First-principles data

Calculations on ZrSi3O8 in C2 with DFT-PBE yield an atomic volume of 16.7 A^3/atom.
Calculations on SnGe3 in P63mc (under uniaxial strain of -3% in the [0001] direction) with DFT-r2SCAN yield an atomic volume of 25.3 A^3/atom.
Calculations on Ag3InO2 in Cmme with DFT-PBEsol yield an atomic volume of 18.0 A^3/atom.
With MACE-MPA-0 (machine-learned potential), we obtain for Ti2Ni in Fm-3m an atomic volume of 16.2 A^3/atom. In the lab, Ti2Ni (Fd-3m) shows a volume of 15.11 Å³/atom (diffraction).
Calculations on Al3ScO6 in P-3m1 with rigid-ion Morse (force field) yield an atomic volume of 9.5 A^3/atom.
Calculations on Cu2NF in P-4m2 (under 5 GPa pressure) with PET-OMat-S (machine-learned potential) yield an atomic volume of 11.4 A^3/atom.
Calculations on SnWTe4 in P3m1 with rVV10 yield an atomic volume of 30.3 A^3/atom.
Calculations on tetragonal strontium titanate (-2% isotropic strain within the (001) plane) with DFT (LDA) yield an atomic volume of 11.2 A^3/atom. When unstrained SrTiO3 (I4/mcm) is measured, the volume is 11.84 Å³/atom (diffraction).
Calculations on wurtzite GaSb in P63mc (at 2 GPa) with vdW-DF-cx yield an atomic volume of 28.4 A^3/atom.
With DFT-PBE, we obtain for Hf3ZrC3O in Pmmm an atomic volume of 12.5 A^3/atom.
With DFT-PBEsol, we obtain for SnSi3O8 in C2 (under 9 GPa pressure) an atomic volume of 11.3 A^3/atom.
Calculations on TiZrSr2S6 in P-3m1 with DFT-PBE yield an atomic volume of 23.8 A^3/atom.
Calculations on CrScH2 in Pmmm with DFT-PBEsol yield an atomic volume of 10.0 A^3/atom.
Calculations on CdMgGa4O8 in F-43m with MACE-MPA-0 (machine-learned potential) yield an atomic volume of 11.3 A^3/atom.
With DFT-PBE, we obtain for PdIr2 in I4/mmm (under uniaxial strain of -3% in the [001] direction) an atomic volume of 14.6 A^3/atom.
With r²SCAN+D3(BJ), we obtain for B6N5P in P-6m2 (under 4 GPa pressure) an atomic volume of 9.4 A^3/atom.
With PET-OMAD-S+D3(BJ) (machine-learned potential), we obtain for kochkarite (Bi4PbTe7) (+1.5% isotropic strain within the (0001) plane) an atomic volume of 31.9 A^3/atom.
Calculations on Cu2FeSnSe4 in Fmm2 (-0.8% biaxial strain in the (100) plane) with DFT-PBE yield an atomic volume of 23.4 A^3/atom.
With DFT-PBEsol, we obtain for SnTi2Ba3O9 in Cmmm (-0.75% isotropic strain within the (010) plane) an atomic volume of 12.9 A^3/atom.
With DFT-PBE, we obtain for VTaO5 in I4mm an atomic volume of 17.4 A^3/atom. In experiments on VTaO5 (Pnma), the volume is 16.19 Å³/atom (diffraction).
With DFT-r2SCAN, we obtain for AuCu3-type Sn3Y (under uniaxial strain of -3.6% in the [111] direction) an atomic volume of 25.6 A^3/atom.
Calculations on Al2CoRu in I4/mmm with revPBE yield an atomic volume of 12.8 A^3/atom.
With r²SCAN+D3(BJ), we obtain for TiSn3Se8 in P2/m an atomic volume of 25.4 A^3/atom.
With GFN1-xTB (tight binding), we obtain for Mo3WS8 in P-6m2 (-1.6% isotropic strain within the (0001) plane) (remark: doubtful: it relaxed to a cell whose proportions differ from the given one's by over 8%) an atomic volume of 17.1 A^3/atom.
Calculations on ScSbSe3 in Pnma with PBE+D3(BJ) yield an atomic volume of 23.2 A^3/atom.
Calculations on AlN (aluminum nitride) in F-43m (+2% isotropic strain within the (111) plane) with MEAM (force field) yield an atomic volume of 10.6 A^3/atom. In the lab, unstrained AlN (P63mc) shows a volume of 10.43 Å³/atom (diffraction).
Calculations on TaZr2HfSi4 in Pmm2 with DFT-PBEsol yield an atomic volume of 17.0 A^3/atom.
With DFT-PBE, we obtain for Ge2SnN4 in P21/m an atomic volume of 14.2 A^3/atom.
With MACE-MPA-0 (machine-learned potential), we obtain for Sn2GeSiO8 in Pm an atomic volume of 10.7 A^3/atom.
With PET-OMat-S (machine-learned potential), we obtain for Ni8CoFe2Mn in Pmm2 (under uniaxial strain of -2.4% in the [010] direction) an atomic volume of 11.0 A^3/atom.
Calculations on IrMoO5 in Amm2 (+1.6% biaxial strain in the (001) plane) with DFT-PBEsol yield an atomic volume of 13.3 A^3/atom.
With rev-vdW-DF2, we obtain for Mg2NaAs2 in R-3m an atomic volume of 23.4 A^3/atom.